Computed values

Experimentally, Ba2YBiO6 (Fm-3m) has a volume of 15.73 Å³/atom (diffraction). AFQMC on the volume (with the RPA's size correction) gives double perovskite Ba2YBiO6 (Fm-3m) an auxiliary-field QMC bulk modulus B of 135.4 GPa, a V0 (AFQMC) of 15.74 Å³/atom and an AFQMC volume correction of -1.1 %. Experiment gives BaZnO2 (P3121) a volume of 17.00 Å³/atom (diffraction). AFQMC on the volume (with the RPA's size correction) predicts that barium zincate (#152) has an auxiliary-field QMC bulk modulus B of 97.7 GPa, a V0 (AFQMC) of 16.82 Å³/atom and an AFQMC volume correction of 0.2 %. AFQMC on the volume (with the RPA's size correction) predicts that Li6Ti2O7 (C2/c) has an auxiliary-field QMC bulk modulus B of 118.4 GPa, a V0 (AFQMC) of 8.99 Å³/atom and an AFQMC volume correction of 0.0 %. AFQMC on the volume (with the RPA's size correction) predicts that RuSi4P4 (#1) has an auxiliary-field QMC bulk modulus B of 131.9 GPa, a V0 (AFQMC) of 16.66 Å³/atom and an AFQMC volume correction of -1.0 %. As measured, ZnS (F-43m) has a bulk modulus of 77.1 GPa (cubic) and a volume of 20.51 Å³/atom (diffraction). AFQMC on the volume (with the RPA's size correction) gives zinc-blende ZnS (#216) an auxiliary-field QMC bulk modulus B of 77.5 GPa, a V0 (AFQMC) of 19.71 Å³/atom and an AFQMC volume correction of 0.7 %.